Simulation summary

Calculations on Ti7Te (Fm-3m) with r²SCAN yield an E_f of -0.13 eV per atom. Calculations on Ca7Ag16InTe16 (P-3m1) with HSEsol yield an E_f of -0.75 eV per atom. Calculations on MgSb4Se7 (C2/m) with the study of doping limits (r²SCAN+rVV10, against HSE06's band edges) yield an E_CBM − E_pin for n-type doping of 0.36 eV. With r²SCAN, we obtain for Ni31Si (I4/mmm) an E_f of -0.04 eV per atom. Calculations on the (110) surface of Sc3HgN (Pm-3m) with r²SCAN yield an E_surf of 1.82 J/m². With r²SCAN+rVV10, we obtain for Cu2MgSiTe4 (I-42m) a mass density of 5.23 g/cm³, an E_hull (compound itself excluded from the hull) of 25 meV atom⁻¹ and a cohesive energy per atom of 3.43 eV per atom. With r²SCAN+D4, we obtain for TiTa2Se7 (C2/m) a cell volume per atom of 22.1 Å³/atom. With r²SCAN, we obtain for Zr6Ru7Ga16 (Fm-3m) a bulk modulus B_0 of 150 GPa. Calculations on Li2SiOS2 (Cmc21) with DD-r²SCANH yield a DD-r²SCANH E_g(min. direct) − E_g(fundamental) of 0.00 eV. Calculations on the Cu9SbAs2S12(1 1 4) surface (I-42m) with r²SCAN yield an E_surf of 0.36 J/m². With HSE, we obtain for V2O3(SeO4)2 (C2/c) a computed band-gap energy of 3.74 eV. Calculations on CuZn2InS4 (Pmn21) with DD-r²SCANH with spin-orbit coupling yield a DD-r²SCANH E_g(min. direct) − E_g(fundamental) of 0.00 eV. Calculations on the CsDySiS4(0 0 1) surface (P212121) with r²SCAN (remark: 4f levels left out) yield a VBM depth below vacuum of 3.93 eV. Calculations on the K2Ga4O7(1 0 -2) surface (P21/c) with r²SCAN+rVV10 yield an ionisation potential from a semi-local functional of 6.83 eV and an electron affinity at the semilocal level of 3.59 eV. Calculations on the Sr2AgGe3(0 1 2) surface (Fmmm) with r²SCAN yield a work function of 3.43 eV. With RPBE, we obtain for the TaFeSi2(1 1 0) surface (Immm) (slab: large) a RPBE-calculated adsorption energy E_ads for CO of -2.09 eV. Calculations on ZrSeS (P3m1) with r²SCAN+D4 yield a computed band-gap energy of 0.96 eV. Measurements on ZrSeS (alloy, P-3m1) find a band gap of 1.32 eV (optical absorption). With r²SCAN+rVV10, we obtain for MnNi4 (I4/m) a mass density of 8.76 g/cm³, an E_hull (compound itself excluded from the hull) of 55 meV atom⁻¹, a cohesive energy per atom of 4.73 eV per atom and a density of states at the Fermi energy of 0.73 per eV per atom. With the study of a defect (r²SCAN, against HSE06's band edges), we obtain for Ni at an interstitial site in orthorhombic Y2TiO5 (Pnma) a ΔH_f of the defect at E_F = E_VBM + E_g/2 in its most favorable growth limit of 1.59 eV and an energy to form the interstitial from its elemental reservoir at a mid-gap Fermi level of 1.59 eV. With r²SCAN+rVV10, we obtain for the CsTmCdTe3(1 3 0) surface (Cmcm) an E_surf of 0.39 J/m². Calculations on PbNi7Ge12O32 (Cm) with r²SCAN+U yield a shear modulus G of 61 GPa and a Young's modulus E of 161 GPa. With r²SCAN+D4, we obtain for 1T-TaTe2 (P-3m1) (non-spin-polarized) a mass density of 8.70 g/cm³ and a density of states at the Fermi energy of 0.60 per eV per atom. As measured, TaTe2 (C2/m) has a density of 9.4 g/cm³. With r²SCAN+rVV10, we obtain for Be at an interstitial site in Cd2ZnSe2S (Cmc21) (remark: with one Zn atom pushed out of its site, with the framework broken) a binding energy (BE) of one additional Be atom of -2.13 eV. With rev-vdW-DF2, we obtain for r-BS (R-3m) a cell volume per atom of 13.7 Å³/atom. Calculations on Sr15Ta15BO45 (C2/m) (non-spin-polarized) with r²SCAN yield an E_f of -3.05 eV per atom. With r²SCAN+rVV10, we obtain for the arsenopyrite-type OsAsS(0 1 0) surface a VBM depth below vacuum of 5.14 eV. Calculations on Ag3SnTe3 (P21/c) with r²SCAN yield an electronic part of the relative permittivity at the r²SCAN level of 12.96. Calculations on the ZrPt2Si2(1 0 2) surface (I4/mmm) with r²SCAN yield a work function of 4.31 eV. With r²SCAN, we obtain for Sm2Fe15Co2 (Cm) a cell volume per atom of 13.8 Å³/atom. With r²SCAN+rVV10, we obtain for La2Pt3Si (Pmm2) a magnetic moment of 0.00 μB/atom. Calculations on ScPS4 (P-1) with r²SCAN+rVV10 yield a bulk modulus B_0 of 24 GPa. Calculations on Sr2P2Se6 (P21/c) with an optimally tuned hybrid (PBE-based) yield a tuned SR EXX fraction of 34.6 % and a WF spread Ω for the orbital used to tune the hybrid of 4.36 Å².